Simulation summary

tetragonal Pt₅Zn₄Ga [P4/mmm, #123]; HISS; computed band gap 0.0 eV
TaMoS2Se2 [P2/m], sheet, 1 layer; LDA; density of states within about 0.2 eV of the Fermi level 0.547 states/eV per atom
monoclinic gallium sesquiselenide; HSE06; lattice constant a 6.743 Å; lattice constant b 11.88 Å; lattice constant c 6.704 Å [measured: a = 6.66 Å (diffraction structure determination, on the paper's own axes)]
monoclinic Pd₂Co₂Ni₂Si₂Ge [Pm, #6]; r²SCAN (remark: doubtful: a missing or small moment may come from starting with too little spin, or none); volume 12 Å³ per atom
Sr2Ta2O7 [Cmcm]; rev-vdW-DF2; computed widest gap near the Fermi level 3.064 eV; computed gap between filled and empty levels 3.064 eV [measured: band gap = 4.5 eV]
Zr4Ni4LiAg [P4/m]; SevenNet-l3i5 (machine-learned potential); shear modulus (Hill average) 35.09 GPa; Young's modulus (Hill average) 96.07 GPa; highest zone-centre vibration of the computed cell 334.6 cm⁻¹; energy of mixing from Zr2Ni2Ag and Zr2Ni2Li in the P4/mbm structure -6.364 meV/atom; Poisson's ratio (Hill average) 0.369; longitudinal speed of sound in a polycrystal 4.871 km/s
hexagonal diindium selenide [P6₃/mmc, #194], Pb on the In site, 1 in 16; PBEsol; density of states within about 0.4 eV of the Fermi level 0.378 states/eV per atom
BeHg3S4 [P1]; r²SCAN; lattice constant a 3.937 Å; lattice constant b 6.950 Å; lattice constant c 6.956 Å
orthorhombic Zn₄SnPbTe₈ [Amm2, #38]; r²SCAN; density of states within about 0.4 eV of the Fermi level 0.184 states/eV per atom; energy of mixing from Zn2PbTe4 and Zn2SnTe4 in the I-42m structure 0.997 meV/atom
V2Ru, (0001) film, about 13 Å thick ({111} on the underlying cubic axes), with Ta for the outermost V; optB86b-vdW; density of states within about 0.2 eV of the Fermi level 0.808 states/eV per atom
HgSnSe [P3m1]; rSCAN (remark: doubtful: the gap is so narrow that the bands may be inverted); mean electron mass 0.23 electron masses
SnTiNb₂S₈, neutral vacant S site (site 7 of 8) in a sheet, 36-atom cell; HISS; density of states within about 0.4 eV of the Fermi level 0.130 states/eV per atom